DFT results

Within r²SCAN, AsIn3P2 (space group Imm2) is found to have a volume of 26.6 Å³/atom.

Within PBE+D3(BJ), HfPtS4 (space group P2/m) (+1.6% biaxial strain in the (001) plane) is found to have a volume of 20.3 Å³/atom.

Within GGA-PBEsol, Hf4N3 (space group I4/mmm) (+0.5% biaxial strain parallel to (001)) is found to have a volume of 13.1 Å³/atom.

Within GGA-PBEsol, AsB2N (space group R3m) is found to have a volume of 9.7 Å³/atom.

AgAuBi2K4 (space group C2/m) (+1% biaxial strain parallel to (100)) was studied in SevenNet-0 (machine-learned potential), where its volume equals 36.5 Å³/atom.

B2H8Mg (space group P-3m1) was studied in rev-vdW-DF2, where its volume equals 9.1 Å³/atom.

RhIrO4 (space group Cmmm) (at 12 GPa) was studied in PET-OMAD-S (machine-learned potential), where its volume equals 10.0 Å³/atom.

CsBiF4 (space group R-3m) (at 1.5 GPa) was studied in CHGNet 0.3.0 (machine-learned potential), where its volume equals 19.6 Å³/atom.

Within optB88-vdW, Nb2O6PbSr (space group P4/mmm) (+1% biaxial strain parallel to (001)) is found to have a volume of 13.7 Å³/atom.

Within rSCAN, zinc-blende GaBi (space group F-43m) is found to have a volume of 32.2 Å³/atom.

Within EAM (force field), CuZr (space group Pm-3m) is found to have a volume of 16.2 Å³/atom.

Ge4NiRu (space group R-3m) was studied in SevenNet-0 (machine-learned potential), where its volume equals 16.7 Å³/atom.

Within r²SCAN, ZrTiN2 (space group P-6m2) (started as P3m1) is found to have a volume of 10.8 Å³/atom.

PdPtSi2 (space group P21/m) was studied in LDA, where its volume equals 14.5 Å³/atom.

Within GFN1-xTB (tight binding), CoNiSi2 (space group Pmc21) (at 3 GPa) is found to have a volume of 12.7 Å³/atom.

C2NbTi (space group P4/mmm) was studied in GGA-PBE, where its volume equals 10.8 Å³/atom.

Measurements on unstrained OZn (P63mc) find a volume of 11.90 Å³/atom (298 K, diffraction). wurtzite OZn (space group P63mc) (-0.75% biaxial strain parallel to (0001)) was studied in PBE+D3(BJ), where its volume equals 12.0 Å³/atom.

Mn3NRh (space group Pm-3m) (at 3 GPa) was studied in LDA, where its volume equals 9.9 Å³/atom.

In experiments on CsI (Pm-3m), the volume is 47.62 Å³/atom (diffraction). Within MACE-MPA-0 (machine-learned potential), CsCl-type CsI (space group Pm-3m) is found to have a volume of 51.2 Å³/atom.

Within LDA, C3GeSn4 (space group P3m1) is found to have a volume of 18.0 Å³/atom.

Within GGA-PBEsol, AgCu2Sn (space group Pmn21) (+1% biaxial strain parallel to (001)) is found to have a volume of 15.5 Å³/atom.

AsFe2IZr2 (space group R3m) (at 2.5 GPa) was studied in GGA-PBEsol, where its volume equals 17.1 Å³/atom.

MgO2Zn (space group P3m1) (+1.2% biaxial strain parallel to (0001)) was studied in MACE-MPA-0+D3(BJ) (machine-learned potential), where its volume equals 12.1 Å³/atom.

HfTi2VSi4 (space group Pmm2) (at 4 GPa) was studied in GGA-PBEsol, where its volume equals 14.4 Å³/atom.

MgN2 (space group I4/mmm) was studied in PET-MAD-S 1.6 (machine-learned potential), where its volume equals 9.9 Å³/atom.

Within revPBE, Mo2NbV (space group P2/m) is found to have a volume of 16.0 Å³/atom.

Within RPBE, InO3Sc (space group R3c) (+0.5% biaxial strain parallel to (10-10)) is found to have a volume of 13.1 Å³/atom.

Within r²SCAN, KNbO6PSr (space group F-43m) is found to have a volume of 10.9 Å³/atom.

Within PET-OMat-S (machine-learned potential), CHfN2Zr2 (space group Imm2) is found to have a volume of 12.3 Å³/atom.

Within PET-OMat-S (machine-learned potential), Ag2Au3In3Pd4 (space group P-3m1) (at 6 GPa) is found to have a volume of 17.0 Å³/atom.

Within rev-vdW-DF2, O2PbSn (space group Pma2) (-1% biaxial strain parallel to (001)) is found to have a volume of 18.5 Å³/atom.

Within PBE+D3(BJ), NbSe3TeW (space group P3m1) is found to have a volume of 21.5 Å³/atom.